DFT results

formula  symmetry  case  method  remark  result  lab value
Na₃Bi  Fm3̄m, No. 225  -  DFT-PBEsol  -  compression modulus 20 GPa  -
NaBaHfBiO₆  F4̄3m, No. 216  -  DFT-r2SCAN  -  theoretical band gap 2.06 eV  -
C14 ScRu₂  -  -  DFT-PBEsol  -  atomic volume 15.8 Å³/atom  -
CdSnS₃  -  2D sheet, biaxial in-plane strain ε = +1.5%  PBE+D3  -  DOS within ~0.2 eV of EF 0.328 states/eV per atom; strain energy Es 2.031 meV atom⁻¹; mean in-plane 2D stress (positive = tensile) 1.089 N/m  -
VMoSeTe₃  -  2D sheet, biaxial in-plane strain ε = +1.2%  CHGNet 0.3.0 (machine-learned potential)  -  strain energy Es 1.661 meV atom⁻¹; mean in-plane 2D stress (positive = tensile) 0.546 N/m  -
Ba2InTaO6  P4/mmm  -1% biaxial strain in the (110) plane  DFT-PBEsol  doubtful  hole effective mass (harmonic mean over directions) 0.621 m_0  -
Th₃Tl₅  Cmcm, No. 63  -  DFT-r2SCAN  -  theoretical band gap 0.00 eV  -
La₃ScO₆  Cm, No. 8  -  DFT-r2SCAN  -  density 5.802 g/cm³; avg. NN distance rNN 2.214 Å; lattice parameter along the a axis 13.58 Å; b lattice parameter 3.968 Å; lattice constant c 6.302 Å; cell angle beta (conventional cell) 110.0 degrees  -
TiCrAlC  P3m1  +3% uniaxial strain along [0001]  DFT-PBEsol  -  atomic volume 12.3 Å³/atom  -
AlB₇N₄P₄  Pmm2, No. 25  -  GFN1-xTB (tight binding)  -  me* 0.33 m_0  -
2H-AgInO2  P63/mmc  -1% biaxial strain in the (0001) plane  DFT (LDA)  without LO-TO splitting  highest-frequency Γ mode without LO–TO splitting 674 cm-1  unstrained AgInO2 (3-layer polytype, R-3m): highest zone-centre phonon = 614 cm⁻¹ (powder, Raman)
cubic perovskite KPbCl₃  -  -  DFT-PBEsol  -  Hill-averaged Poisson ratio 0.343  -
NbFe₆Si₆  P6/mmm, No. 191  -  SevenNet-0 (machine-learned potential)  without LO-TO splitting  highest-frequency Γ mode without LO–TO splitting 410 cm-1  -
Pb₂SSe  Pmm2, No. 25  +1% uniaxial deformation along [010]  DFT-PBE  -  strain energy Es 0.921 meV atom⁻¹; σ (uniaxial, tension positive) 1.054 GPa  -
CdSnSiGeO₇  P1, No. 1  +1.2% uniaxial deformation along [010]  DFT-r2SCAN  -  theoretical band gap 3.01 eV  -
In₅P₂As₂Sb  I4̄m2, No. 119  -  MACE-MPA-0 (machine-learned potential)  -  atomic volume 29.6 Å³/atom  -
VNbO₄  P2₁/c, No. 14  spins antiparallel between neighbouring (001) planes  DFT-PBEsol  -  total magnetic moment per atom 0.00 μB per atom  -
MgV2O6  Fm-3m  -  DFT-r2SCAN  -  atomic volume 11.0 Å³/atom  MgV2O6 (C2/m): volume = 11.28 Å³/atom (diffraction)
Ni₃Al₄  C2/m, No. 12  -  MEAM (force field)  doubtful: it relaxed to a cell whose proportions differ from the given one's by over 8%  G_Hill 45.74 GPa; Hill-averaged Young's modulus 121.0 GPa  -
TiAl  P6̄m2, No. 187  under 12 GPa pressure  MEAM (force field)  without LO-TO splitting  highest-frequency Γ mode without LO–TO splitting 493 cm-1  -
SrGa₂As₂  P2₁/c, No. 14  -  PBE0@PBE  -  theoretical band gap 2.18 eV  -
In₃AlN₄  P3m1, No. 156  -  DFT (LDA)  -  theoretical band gap 0.35 eV  -
GeSiN₂O  Cc, No. 9  +2% uniaxial deformation along [010]  GLLB-SC  -  me* 0.44 m_0  -
NiFeCo  I4mm, No. 107  -  MEAM (force field)  -  compression modulus 193 GPa  NiFeCo (alloy, Fm-3m): bulk modulus = 177 GPa (from single-crystal sound velocities)